| compound | symmetry | theory | volume per atom [Å³/atom] | experiment |
|---|---|---|---|---|
| SrCa(CO₃)₂ | Pmc2₁ | r2SCAN | 12.3 | volume = 12.24 Å³/atom (diffraction) |